Formula, Symmetry, Method, Result, measured
diopside (calcium magnesium disilicate), C2/c, HSE06, computed direct band gap 6.97 eV; crystallographic density D_x 3.25 g/cc; E_compound − E_competing phases -8 meV/atom, "density 3.3 g/cm³ (diopside, approximate value)"
strontium manganese bismuth arsenide (Sr2Mn2BiAs3), Cm, r²SCAN, total magnetic moment per atom 0.00 μB per atom, -
lithium technetium iodide (Li2TcI6), C2/m, r2SCAN+rVV10, crystallographic density D_x 5.08 g/cc; E_compound − E_competing phases 87 meV/atom; atomization energy per atom 2.73 eV atom⁻¹; total DOS at the Fermi energy 0.20 per eV per atom, -
intermetallic ThOs2Be2, I4/mmm, PBEsol, total magnetic moment per atom 0.00 μB per atom, -
LaAlCO, P4/nmm, HSE06, computed band gap 1.89 eV, -
V3BrCl5, Cm, HSE06, computed band gap 3.98 eV, -
L21 AlTiFe2, -, r²SCAN, ΔE_f -0.26 eV atom⁻¹, -
yttrium cobalt germanide (Y2CoGe6), Amm2, r²SCAN, total magnetic moment per atom 0.00 μB per atom, -
Ba2GeH4, Fmm2, HSE06, computed direct band gap 1.20 eV; crystallographic density D_x 4.33 g/cc, -
BaVIr5P2, P4/mmm, PBE, total magnetic moment per atom 0.00 μB per atom, -
cesium manganese triiodide, P63/mmc, r2SCAN+U, total magnetic moment per atom 0.00 μB per atom, -
lithium tin selenide (Li2SnSe3), P6322, r2SCAN+rVV10, atomic volume 20.1 Å3/atom, "Li2SnSe3 (Cc): volume 25.08 Å³/atom (173 K, diffraction)"
Li10Si2As, R-3m, PBE, ΔE_f -0.38 eV atom⁻¹, -
cubic germanium(II) selenide, -, HSE06, computed direct band gap 0.15 eV, "GeSe (Pnma): smallest direct gap 1.15 eV (single crystal, room-temperature absorption)"
UBN, Cmcm, "r2SCAN, from the elastic constants", compressional wave speed in the polycrystal 5.61 km s⁻¹; transverse elastic wave velocity v_t of the polycrystalline material 3.45 km s⁻¹; Θ_D (elastic) 495 K, -
elpasolite CrNaK2F6, -, r2SCAN+rVV10, computed direct band gap 3.71 eV, -
tantalum iridium boride (TaIrB2), Pnma, PBE, bulk modulus B_0 293 GPa, -
radium hafnium oxide (RaHfO3), Pm-3m, r²SCAN, r2SCAN high-frequency relative permittivity 4.40, -
NpSb, Fm-3m, PBE, atomic volume 30.6 Å3/atom, volume 30.58 Å³/atom (diffraction)
rubidium copper tantalum oxide (RbCu2TaO5), P4/mmm, r2SCAN+rVV10, largest atomic magnetic moment 0.50 Bohr magnetons; saturation magnetization 0.00 T; energy gain of the FM state over the most stable alternative spin configuration -79 meV per magnetic atom, -
PSI3, Pnma, r2SCAN+D4, ΔE_f -0.10 eV atom⁻¹, -
Ti5SiTe2, I4/mcm, r²SCAN, total magnetic moment per atom 0.00 μB per atom, -
lanthanum copper indium oxide (La2CuInO6), P21/c, r²SCAN, ΔE_f -2.47 eV atom⁻¹, -
La2Co2O5, I-42m, r²SCAN, ΔE_f -2.43 eV atom⁻¹, -